Simulation summary

| Formula | Symmetry | Case | Functional | Remark | Result | measured |
|---|---|---|---|---|---|---|
| CaCd4Se4Te | Cm | - | optB88-vdW | - | ΔH_f -0.79 eV atom⁻¹ | - |
| ScSe | P-6m2 | - | GGA-PBEsol | - | resistivity–mean free path product in the basal plane 9.199 10⁻¹⁶ Ω m²; ρλ along the c-axis 13.24 10⁻¹⁶ Ω m²; energy difference ΔE with respect to the P63/mmc phase 102.4 meV atom⁻¹ | - |
| LiScC | F-43m | +2% uniaxial strain along [111] | GGA-PBEsol | - | lowest zone-center optical phonon frequency (negative if imaginary) 456.4 1/cm | - |
| Hf4InGa | C2/m | on the lattice of Ti4InGa | GGA-PBEsol | - | N(E) within ~0.2 eV of E_F 0.539 states/eV per atom | - |
| chalcopyrite CuGaS₂ | - | - | DFT-LDA | - | volume per atom 17.8 Å^3/atom | volume = 18.75 Å³/atom (diffraction) |
| strontium platinum oxide (SrPtO₃) | #63 | - | PET-OMAD-S (machine-learned potential) | - | bulk modulus K 155 GPa | - |
| Cs3TlF4 | R3m | +2% biaxial strain in the (0001) plane | PET-MAD-S 1.6 (machine-learned potential) | without LO-TO splitting | ω_max(Γ) 221 1/cm | - |
| Cu3AsTe4 | I-42m | - | GGA-PBEsol | without LO-TO splitting | ω_max(Γ) 196 1/cm | - |